DFT results

## InGaSeS in P3m1
hybrid DFT (HSE06) results
calculated lowest direct band-gap energy E_dir: 1.449 eV

## ordered Hf0.5Ti0.5O2 in I4_1md, #109, +0.75% (001) biaxial strain
hybrid DFT (HSE06) results
calculated lowest direct band-gap energy E_dir: 4.081 eV

## calcium titanium tin oxide Ca2TiSnO6 in P4/mmm, #123, in the Pb2TiSnO6 lattice
DFT (r2SCAN) results
calculated lowest direct band-gap energy E_dir: 2.821 eV

## pyrochlore Y2Ge2O7 in Fd-3m, -1.2% uniaxial strain along [111]
HSE06@PBE results
calculated lowest direct band-gap energy E_dir: 5.255 eV

## strontium tin oxide SrSnO2 in Cmc2_1, #36
rVV10 results
calculated lowest direct band-gap energy E_dir: 0.984 eV

## SbBr3 in C2/m
GW (G0W0@PBEsol) results
calculated lowest direct band-gap energy E_dir: 3.218 eV

## lead zinc selenide PbZnSe2 in P3m1, #156
HSE06@PBE results
calculated lowest direct band-gap energy E_dir: 1.870 eV

## scandium indium oxide ScInO3 in R-3, #148, -1% (0001) biaxial strain
DFT (r2SCAN) results
calculated lowest direct band-gap energy E_dir: 3.810 eV

## tetragonal HfO2, +0.5% (001) biaxial strain
GW (G0W0@LDA) results
calculated lowest direct band-gap energy E_dir: 6.546 eV
experiment: unstrained HfO2 (monoclinic, P21/c): smallest direct gap 5.61 eV (powder, 300 K, diffuse reflectance)

## rhombohedral BaTiO3 in R3m, +1.6% biaxial strain in the (10-10) plane
hybrid DFT (HSE06) results
calculated lowest direct band-gap energy E_dir: 4.700 eV
experiment: unstrained BaTiO3 (P4mm): smallest direct gap 3.05 eV (298 K, optical absorption)

## gallium arsenide GaAs, +1.5% shear, axes [110] and [001]
DFT-PBE results
calculated lowest direct band-gap energy E_dir: 0.436 eV
experiment: unstrained GaAs (cubic, F-43m): band gap 1.42 eV (direct)

## ZnBaSbF in P4/nmm, #129, in the BaZnAsF lattice
HSE03 results
calculated lowest direct band-gap energy E_dir: 0.190 eV

## ordered CdSe0.5S0.5 in Pmn2_1, #31, +0.5% (001) biaxial strain
HSE06@PBE results
calculated lowest direct band-gap energy E_dir: 1.453 eV

## zinc-blende AlP in F-43m, #216, in the GaP lattice
PBE+D3(BJ) results
calculated lowest direct band-gap energy E_dir: 3.483 eV
experiment: unstrained AlP (zincblende, F-43m): smallest direct gap 3.62 eV (300 K, excitonic gap, photoluminescence)

## ordered Cd0.25Zn0.75Te in P3m1, #156, [0001] axis strained by +1.5%, remaining dimensions unchanged
PBE0 results
calculated lowest direct band-gap energy E_dir: 2.229 eV

## ordered W0.75Mo0.25Se2 in P-6m2, #187, P = 4 GPa
HSE06@PBE results
calculated lowest direct band-gap energy E_dir: 2.032 eV

## cadmium zinc sulfide Cd6ZnS7 in Cm, #8
DFT-PBE results
calculated lowest direct band-gap energy E_dir: 1.238 eV

## tetragonal TiPbO3 in P4mm, #99, +0.8% uniaxial deformation along [110]
DFT (LDA) results
calculated lowest direct band-gap energy E_dir: 1.678 eV

## rhombohedral Al4C3 in R-3m, +0.8% biaxial strain in the (0001) plane
HSE06@PBE results
calculated lowest direct band-gap energy E_dir: 2.985 eV

## GeSn2N4 in P21/m
r²SCAN+D3(BJ) results
calculated lowest direct band-gap energy E_dir: 1.042 eV

## Ge2Sc2Se5 in P-3m1, #164
hybrid DFT (HSE06) results
calculated lowest direct band-gap energy E_dir: 1.197 eV

## SiO2 in P6_222, #180, biaxially strained by +2.4% in the (10-10) plane, cell otherwise fixed
HSE06@PBE results
calculated lowest direct band-gap energy E_dir: 7.469 eV
experiment: unstrained SiO2 (P42/mnm): optical gap 8.75 eV (single crystal, 290 K, optical absorption threshold)

## Ga5AlN6 in P3m1
PBEsol+D3(BJ) results
calculated lowest direct band-gap energy E_dir: 2.208 eV

## calcite-type VBO3, alternating spin-up and spin-down (0001) planes
optB86b-vdW results
calculated lowest direct band-gap energy E_dir: 0.388 eV